Computed values

crystal & symmetry & case & observed & theory & remark & result \\
\hline
AgNi & R-3m & - & - & DFT (r2SCAN) & doubtful: it includes the strain energy of another functional's geometry & formation energy 0.32 eV/atom \\
CLi & Immm & +1.2% biaxial strain in the (001) plane & - & PBE+D3 & - & theoretical energy gap 3.36 eV \\
Si2CGe & Pmn21 & +0.75% biaxial strain in the (001) plane & - & PET-MAD-S 1.6 (machine-learned potential) & - & energy relative to the unstrained structure 1.578 meV atom⁻¹; mean biaxial stress (tension positive) 2.242 GPa \\
Co2MgO6Sn & Amm2 & - & - & DFT (r2SCAN) & - & largest local magnetic moment (spin contribution) 2.850 Bohr magnetons \\
elemental iron & Fm-3m & - & Fe (bcc, Im-3m): bulk modulus 160 GPa & revPBE & doubtful & compression modulus 271 GPa \\
Cd4HgS5 & R3m & - & - & PET-OMat-S (machine-learned potential) & - & atomic volume 26.3 Å3/atom \\
yttrium orthoscandate & P3m1 & - & - & DFT (PBEsol) & - & electron effective mass m* 0.95 m_e \\
1T-hafnium(IV) sulfide & - & +1.6% biaxial strain in the (0001) plane & unstrained HfS2 (P-3m1): electronic permittivity 6.2 (in the basal plane), refractive index 2.49 & PBE+D3(BJ) & - & lowest Γ-point phonon frequency excluding acoustic modes (imaginary reported as negative) 147.8 1/cm; average high-frequency dielectric constant 8.609; direction-averaged n(0) 2.934 \\
CaO6SrTi2 & Pmm2 & - & - & DFT (PBEsol) & - & atomic volume 11.7 Å3/atom \\
fcc titanium & - & - & Ti (P63/mmc): shear modulus 43.8 GPa (293 K), Young's modulus 106 GPa (tensile) & DFT-LDA & - & DOS near EF (about ±0.2 eV) 1.588 states/eV per atom; average vF 3.765 10⁵ m/s; GH 33.71 GPa; isotropic Young's modulus in the Voigt–Reuss–Hill (VRH) scheme 92.67 GPa; C11 142.3 GPa; C12 113.7 GPa \\
AlGa2N4Y & P-42m & - & - & revTPSS & - & electron effective mass m* 0.20 m_e \\
F3O4PSn3 & R3 & -1% biaxial strain in the (0001) plane & - & DFT (PBE) & - & electron effective mass m* 0.89 m_e \\
NbSi4W & Amm2 & - & - & PET-OMat-S (machine-learned potential) & - & formation energy -0.20 eV/atom \\
zinc monoselenide & R3m & - & ZnSe (zincblende): electron mass 0.17 m_e (density-of-states) & DFT (PBEsol) & - & electron effective mass m* 0.09 m_e \\
GaLaN7Sc5 & Cm & - & - & DFT-LDA & - & hole effective mass (harmonic mean over directions) 0.779 m_e \\
Cd3SSeTe & P3m1 & - & - & DFT (PBEsol) & - & compression modulus 50 GPa \\